| compound | space group | system | functional | remark | result | measured |
|---|---|---|---|---|---|---|
| Mo$_2$Zr$_2$Te$_3$Se$_5$ | - | 2D slab | PBE | - | enthalpy of formation -0.7 eV per atom | - |
| WMoSe4 | - | sheet | PBE | - | ionization energy 5.2 eV | - |
| Sb2Te3 | R-3m | at 3 GPa | CHGNet 0.3.0+D3(BJ) (machine-learned potential) | - | mean atomic volume 30 Å³/atom | Sb2Te3 (R-3m) at ambient pressure: volume = 31.97 Å³/atom (302 K, diffraction) |
| rhombohedral NbTi$_4$Zr$_2$N$_7$ | R$\bar{3}$m, #166 | at 3 GPa | PET-MAD-S 1.6 (machine-learned potential) | - | mean atomic volume 10 Å³/atom | - |
| hexagonal ordered Si$_{0.5}$Ge$_{0.5}$ | P$\bar{6}$m2, #187 | - | AM05 | without LO-TO splitting | highest phonon wavenumber at q = 0 (without LO–TO splitting) 462 1/cm | Si0.5Ge0.5 (diamond-type random alloy, Fd-3m): highest zone-centre phonon = 490 cm⁻¹ (film, 300 K, Raman scattering) |
| tetragonal GaInCu$_2$Se$_4$ | I$\bar{4}$, #82 | (001) plane strained biaxially by -1.5% | CHGNet 0.3.0 (machine-learned potential) | - | strain energy 0.745 meV per atom; mean in-plane stress σ$_∥$ (positive = tensile) -0.350 GPa | - |
| wurtzite tin monocarbide | - | (0001) plane strained biaxially by -0.75% | optB88-vdW | - | theoretical minimum direct band gap 0.692 eV | - |
| chalcopyrite CuGaSe2 | I-42d | +0.5% uniaxial strain along [110] | PBEsol | without LO-TO splitting | highest phonon wavenumber at q = 0 (without LO–TO splitting) 243 1/cm | unstrained CuGaSe2 (chalcopyrite, I-42d): highest zone-centre phonon = 273 cm⁻¹ (single crystal, E mode, Raman) |
| arsenopyrite iron sulfarsenide | - | (100) plane strained biaxially by -2% | LDA | - | mean in-plane stress σ$_∥$ (positive = tensile) -10.16 GPa | - |
| Ga3AlO6 | R32 | R32 order with 38% unlike pairs | HSE06@PBE | - | theoretical electronic band gap 5.1 eV | Al0.5Ga1.5O3 (alloy, monoclinic beta, C2/m): band gap = 5.15 eV (film, XPS energy loss onset) |
| rhombohedral ordered Si$_{0.5}$Ge$_{0.3}$Sn$_{0.2}$ | R3m, #160 | (0001) plane strained biaxially by -0.75% | GFN1-xTB (tight binding) | - | strain energy 1.233 meV per atom; mean in-plane stress σ$_∥$ (positive = tensile) -0.943 GPa | - |
| NbSe2Br2 | C2/m | +3.6% biaxial strain in the (001) plane, other dimensions held | PBE+D3(BJ) | doubtful | static dielectric constant 8 | - |
| CuRuCoNi | F-43m | - | PBEsol | - | mean magnitude of the group velocity on the Fermi surface 1.404 10⁵ m/s; maximum site-projected spin moment 2.000 μ_B | - |
| rhombohedral ZnMgSi$_2$O$_6$ | R3, #146 | uniaxial strain ∥ [11$\bar{2}$0]: -1.2% | rigid-ion Morse (force field) | - | mean atomic volume 9 Å³/atom | - |
| tetragonal Au$_4$LaKO$_8$ | I$\bar{4}$, #82 | - | HSE06@PBE | - | theoretical minimum direct band gap 3.281 eV | - |
| InAgI$_2$ | - | 2D slab, uniaxially strained by +0.8% along a shortest lattice vector | PBE | - | theoretical electronic band gap 2.2 eV | - |